Computed values

TASK predicts that hafnium diselenide (space group Pa-3) has a calculated minimum direct energy gap of 0.916 eV. In experiments on HfSe2 (1T, P-3m1), the smallest direct gap is 2.02 eV (reflectivity).

GW (G0W0 from PBE) gives ZrTi3O8 (space group P-4m2) a calculated minimum direct energy gap of 3.825 eV.

WC predicts that Zn2SSe (space group P3m1) has a calculated minimum direct energy gap of 1.274 eV.

PBE predicts that half-Heusler TaFeSb has a calculated minimum direct energy gap of 1.474 eV.

PBEsol gives CSiO4 (space group P-3m1) a calculated minimum direct energy gap of 2.048 eV.

HSE06@PBE predicts that lanthanum lutetium oxide (space group P3m1) ((0001) biaxial strain, ε∥ = +2.4%, ε⊥ = 0) has a calculated minimum direct energy gap of 5.718 eV. In experiments on unstrained LaLuO3 (perovskite, Pnma), the optical gap is 5.6 eV.

PBEsol predicts that KAg2PS4 (space group I-42m) has a calculated minimum direct energy gap of 1.647 eV.

HSEsol gives SnHf2SiO8 (space group Cmm2) (same cell size and shape as SnGe2SiO8) a calculated minimum direct energy gap of 5.360 eV.

PBE0@PBE gives Mg2H2GeO5 (space group Imm2) (shear strain of +4.5% between the [010] and [001] directions) (remark: doubtful: the cell may not be fully relaxed) a calculated minimum direct energy gap of 6.522 eV.

HSE06@PBE gives Ga4AsP3 (space group P-43m) (+2.4% uniaxial strain along [110], other dimensions held) a calculated minimum direct energy gap of 1.687 eV.

r2SCAN predicts that HfSi7C8 (space group P3m1) has a calculated minimum direct energy gap of 1.582 eV.

HSE06@PBE predicts that CuAu-ordered Ga2PAs (space group P-4m2) has a calculated minimum direct energy gap of 1.928 eV. Measurements on GaP0.5As0.5 (alloy, F-43m) find a smallest direct gap of 2.04 eV (polycrystal, 1e+17 carriers per cm³, 300 K, electroreflectance).

PBE0 gives In2PAs (space group R3m) a calculated minimum direct energy gap of 1.208 eV.

PBEsol predicts that HfZr3O8 (space group C2/m) (-1.5% uniaxial deformation along [010]) has a calculated minimum direct energy gap of 3.608 eV.

rSCAN gives yttrium oxide (space group C2/m) (same cell size and shape as La2O3) a calculated minimum direct energy gap of 4.224 eV. When unstrained Y2O3 (cubic, Ia-3) is measured, the band gap is 5.6 eV.

LDA gives Pb2ZrTiO6 (space group I4mm) a calculated minimum direct energy gap of 2.579 eV.

SCAN predicts that ScGa2BN4 (space group P3m1) has a calculated minimum direct energy gap of 2.944 eV.

PBE+D3 predicts that BaIn2SbP (space group P6_3mc) has a calculated minimum direct energy gap of 0.442 eV.

HSE03 gives 2H delafossite copper gallium oxide a calculated minimum direct energy gap of 3.519 eV. When CuGaO2 (Pna21) is measured, the band gap is 1.47 eV (powder, diffuse reflectance absorption edge).

r2SCAN predicts that an ultrathin sheet of indium monoselenide has a calculated minimum direct energy gap of 2.009 eV.

r2SCAN predicts that Ca3HfTi2O9 (space group P-3m1) has a calculated minimum direct energy gap of 2.966 eV.

LDA predicts that La2SSe2 (space group P-6m2) has a calculated minimum direct energy gap of 1.372 eV.

rVV10 gives YBaPI2 (space group P-6m2) (P = 6 GPa) a calculated minimum direct energy gap of 0.371 eV.

revTPSS predicts that La2YLuO6 (space group P3m1) has a calculated minimum direct energy gap of 3.663 eV.

HSE06@PBE gives orthorhombic GeS (space group Pnma) (+3.6% biaxial strain in the (100) plane, other dimensions held) a calculated minimum direct energy gap of 2.185 eV. In the lab, unstrained GeS (Pnma) shows a smallest direct gap of 1.59 eV (single crystal, 295 K, photoreflectance).

HSEsol predicts that an ultrathin sheet of As4Se4BrClI2 has a calculated minimum direct energy gap of 2.049 eV.

mBJ+SOC predicts that InAl2P3 (space group P3m1) has a calculated minimum direct energy gap of 2.789 eV.

HSE06 gives Sn3HfTi2O9 (space group P4mm) a calculated minimum direct energy gap of 3.127 eV.

optB88-vdW gives ScAlN2 (space group Cm) a calculated minimum direct energy gap of 3.477 eV.

PBEsol gives tetragonal TlInSe2 (space group I4/mcm) a calculated minimum direct energy gap of 0.394 eV. As measured, TlInSe2 (I4/mcm) has a smallest direct gap of 1.36 eV (TlSe type, single crystal, forbidden direct transition, extrapolated to zero pressure, optical absorption).

HSE06@PBE predicts that Te2MoO9 (space group Cmmm) has a calculated minimum direct energy gap of 2.999 eV.

HSE03 gives antimony trioxide (space group Fdd2) (same cell size and shape as Au2O3) a calculated minimum direct energy gap of 1.485 eV. Experiment gives unstrained Sb2O3 (orthorhombic, Pccn) an optical gap of 3.3 eV.